Simulation summary

| Crystal | Symmetry | System | expt. | Method | Remark | Top optical phonon [cm-1] |
|---|---|---|---|---|---|---|
| hexagonal zinc selenide | No. 181 | - | ZnSe (zinc blende, F-43m): highest zone-centre phonon = 205 cm⁻¹ (powder, 300 K, Raman scattering) | PET-MAD-S 1.6 (machine-learned potential) | without LO-TO splitting | 228 |
| orthorhombic tantala | No. 65 | +0.8% biaxial strain in the (001) plane | - | PET-OMAD-S (machine-learned potential) | without LO-TO splitting | 795 |
| orthorhombic Co₄MoRu₂W | No. 38 | - | - | PET-OMat-S (machine-learned potential) | without LO-TO splitting | 267 |
| Ag5PS4Cl2 | Amm2 | - | - | PBE | without LO-TO splitting | 484 |
| 2H-germanium | - | - | highest zone-centre phonon = 299 cm⁻¹ (4-layer polytype, powder, Raman) | PBEsol | without LO-TO splitting | 289 |
| rhombohedral AuInLi₄Pb₂ | No. 166 | - | - | PET-OMat-S (machine-learned potential) | without LO-TO splitting | 313 |
| tetragonal ordered Sn₀.₂₅Si₀.₇₅ | No. 115 | +1.5% uniaxial strain along [110] | - | PBE | without LO-TO splitting | 437 |
| omega-phase titanium | - | +2% biaxial strain in the (10-10) plane | - | r²SCAN | without LO-TO splitting | 226 |
| ReO3-type tungsten(VI) oxide | - | +0.5% biaxial strain in the (001) plane | - | r²SCAN | without LO-TO splitting | 586 |
| trigonal tin ditelluride | No. 164 | on the lattice of PtTe2 | - | vdW-DF-cx | without LO-TO splitting | 197 |
| trigonal SSe₂Sn₃ | No. 164 | at 4.5 GPa | - | MACE-MPA-0 (machine-learned potential) | without LO-TO splitting | 211 |
| trigonal ordered MgSe₀.₂₅Te₀.₇₅ | No. 156 | +1.5% biaxial strain in the (0001) plane | - | PBE | without LO-TO splitting | 288 |
| rhombohedral AgNa₃O₂ | No. 166 | - | - | MACE-MPA-0+D3(BJ) (machine-learned potential) | without LO-TO splitting | 485 |
| 4H-Ag | P63/mmc | - | - | PBE | without LO-TO splitting | 161 |
| tetragonal Al₃CuLa | No. 107 | - | - | SevenNet-0 (machine-learned potential) | without LO-TO splitting | 294 |
| SrAg2Si2 | I4/mmm | +2% biaxial strain in the (001) plane, other dimensions held | - | PBEsol | without LO-TO splitting | 375 |
| hexagonal BiMg₂ | No. 191 | - | - | r²SCAN | without LO-TO splitting | 252 |
| hexagonal HfSi₂W | No. 187 | on the lattice of WTiSi2 | - | PBE | without LO-TO splitting | 441 |
| trigonal C₂SiTa | No. 156 | - | - | PET-OMAD-S (machine-learned potential) | without LO-TO splitting | 800 |
| orthorhombic Al₄As₂PSb | No. 25 | - | - | GFN1-xTB (tight binding) | without LO-TO splitting | 413 |
| monoclinic Ge₃Sb₈Si₂Sn | No. 6 | - | - | MACE-MPA-0 (machine-learned potential) | without LO-TO splitting | 308 |
| tetragonal strontium diazenide | No. 139 | - | - | r²SCAN | without LO-TO splitting | 1583 |
| rhombohedral CGeW₂ | No. 166 | - | - | PET-OMAD-S (machine-learned potential) | doubtful: it relaxed to a cell whose proportions differ from the given one's by over 8%; without LO-TO splitting | 704 |
| C2Ge5Si5 | Pm | - | - | GFN1-xTB (tight binding) | doubtful: it relaxed to a cell whose proportions differ from the given one's by over 8%; without LO-TO splitting | 727 |
| bismuth triiodide | - | 2D slab | - | PET-MAD-S 1.6 (machine-learned potential) | without LO-TO splitting | 145 |
| orthorhombic ruthenium diselenide | No. 58 | -0.8% uniaxial strain along [010] | - | PBEsol | without LO-TO splitting | 292 |
| tetragonal BaO₉Sr₂Ta₃ | No. 123 | - | - | MACE-MPA-0 (machine-learned potential) | without LO-TO splitting | 573 |
| SSeW | - | 2D slab | - | GFN1-xTB (tight binding) | without LO-TO splitting | 422 |
| trigonal C₃Ge₄Pb | No. 156 | - | - | GFN1-xTB (tight binding) | without LO-TO splitting | 867 |
| monoclinic GaSbTe₃ | No. 9 | - | - | SevenNet-l3i5 (machine-learned potential) | without LO-TO splitting | 190 |
| rhombohedral Li₂NbO₆Ta | No. 148 | - | - | MACE-MPA-0 (machine-learned potential) | without LO-TO splitting | 883 |
| trigonal Mo₂SSe₂Te | No. 156 | - | - | PBE+D3(BJ) | without LO-TO splitting | 424 |